With DFT (PBEsol), we obtain for Ce₆IrO₁₂ (No. 148) a magnetic moment of 0.16 μ_B/atom.

With rVV10, we obtain for TiMoReS₆ (No. 156) (in the TiMoReSe₆ lattice) (remark: doubtful) a magnetic moment of 0.01 μ_B/atom.

With r2SCAN meta-GGA, we obtain for CePt₂Zn₃ (No. 191) (-3% (0001) biaxial strain, out-of-plane dimension fixed) a magnetic moment of 0.13 μ_B/atom.

With vdW-DF-cx, we obtain for InSnCrCl6 (P3) (+3% shear strain between [1-100] and [11-20]) a magnetic moment of 0.33 μ_B/atom.

With HSE06 hybrid DFT, we obtain for CoAg₇ (No. 139) a magnetic moment of 0.00 μ_B/atom.

Calculations on RuAlCo (No. 25) with r2SCAN meta-GGA (remark: not the ground state) yield a magnetic moment of 0.33 μ_B/atom.

Calculations on CoCu (No. 156) (P = 2 GPa) with r2SCAN+rVV10 yield a magnetic moment of 0.86 μ_B/atom.

With TM, we obtain for FeCo₂Ge (No. 123) (+1.6% (001) biaxial strain, out-of-plane dimension fixed) a magnetic moment of 1.39 μ_B/atom. Experiment gives unstrained FeCo2Ge (full-Heusler, Fm-3m) a saturation moment per atom of 1.385 μB.

With BLYP, we obtain for Co₄CuIn₃ (No. 156) a magnetic moment of 0.69 μ_B/atom.

Calculations on Ru₃CrN₄ (No. 166) (in the Ti₃CrN₄ lattice) with DFT (PBEsol) (remark: doubtful) yield a magnetic moment of 0.00 μ_B/atom.

With TPSS, we obtain for MnRh2Ga (I4/mmm) (on the lattice of VRh2Ga) a magnetic moment of 0.85 μ_B/atom.

With DFT (PBEsol), we obtain for HfMn₂Ni₉ (No. 123) (+1.5% axial strain in the [100] direction) a magnetic moment of 0.74 μ_B/atom.

Calculations on Co₃PtNi₂ (No. 10) (under uniaxial strain of +2.25% in the [010] direction, other dimensions fixed) with HSE06 hybrid DFT yield a magnetic moment of 1.37 μ_B/atom.

With PBEsol+SOC, we obtain for HfFePd₆ (No. 123) (-1.6% equibiaxial strain in (001)) a magnetic moment of 0.54 μ_B/atom.

With MS-PBEl, we obtain for HfVSe2Te2 (Cm) a magnetic moment of 0.23 μ_B/atom.

With TASK, we obtain for GdAu₂Li (No. 225) a magnetic moment of 2.02 μ_B/atom.